Simulation summary

crystal & space group & case & theory & remark & result & experiment \\
\hline
Be4ReGa & F-43m & - & GGA-PBEsol & - & a-axis lattice constant 6.194 angstrom; density 8.163 g/cm^3; mean NN distance 2.279 angstrom & - \\
CsCl-type LiCl & - & - & r²SCAN+D4 & - & V/N 17 Å^3/atom & LiCl (Fm-3m): volume 17.00 Å³/atom (diffraction) \\
perovskite KNiF3 & - & +0.75% biaxial strain in the (001) plane & MACE-MPA-0 (machine-learned potential) & not the ground state & V/N 14 Å^3/atom & - \\
orthorhombic NbW & Cmmm & - & PET-MAD-S 1.6 (machine-learned potential) & - & K_0 174 GPa & - \\
trigonal TiPt3SSe7 & P3m1 & +1.2% biaxial strain in the (11-20) plane & PBE+D3(BJ) & - & out-of-plane strain normal to (11-20) -0.625 % & - \\
monoclinic Zr2SnPtS8 & C2/c & - & r²SCAN+SOC & doubtful: it includes the strain energy of another functional's geometry & ΔH_f -1.1 eV atom⁻¹ & - \\
cubic Sr2FeH6 & Fm-3m & - & GGA-PBE & - & density 3.814 g/cm^3; mean NN distance 1.847 angstrom; a-axis lattice constant 7.447 angstrom; mean distance d_avg of the 12 nearest atoms from the Sr site 2.644 angstrom & - \\
orthorhombic BaMgHfZrO6 & Pmmm & - & GGA-PBEsol & - & V/N 14 Å^3/atom & - \\
PdNiZn2 & Pmmm & +3.6% shear strain between [100] and [001] & PET-OMat-S (machine-learned potential) & without LO-TO splitting & highest-frequency Γ mode without LO–TO splitting 223 cm-1 & - \\
monoclinic K2LaLuTe4 & C2/m & - & MACE-MPA-0+D3(BJ) (machine-learned potential) & - & ΔH_f -1.4 eV atom⁻¹ & - \\
trigonal Hf2ZrS6 & P-3m1 & -2.25% biaxial strain in the (0001) plane & PBE+D3(BJ) & - & a-axis lattice constant 3.529 angstrom; lattice parameter c 17.36 angstrom; density 5.680 g/cm^3; mean NN distance 2.526 angstrom; minimum first-shell coordination distance d_min of Hf 2.521 angstrom; maximum distance from Hf to its first-shell neighbors 2.521 angstrom & - \\
rock-salt LiBr & Fm-3m & at 10 GPa & GW (G0W0@PBE) & - & calculated band-gap energy 7.8 eV & LiBr (NaCl structure, Fm-3m) at ambient pressure: band gap 7.6 eV \\
tetragonal Mn2Ni3Au3 & P-4m2 & - & GGA-PBE & - & largest on-site spin moment 4.083 μB & - \\
trigonal Be2Cd2HgSe5 & P3m1 & - & PET-MAD-S 1.6 (machine-learned potential) & - & K_0 53 GPa & - \\
L10 PtMn & - & at 10 GPa, started as Cmmm & MACE-MPA-0 (machine-learned potential) & - & enthalpy relative to the CsCl-type phase -26.51 meV per atom & - \\
MgSnSi2O7 & C2 & - & LDA & doubtful & hole effective mass m_h* harmonically averaged over directions 2.494 m_e & - \\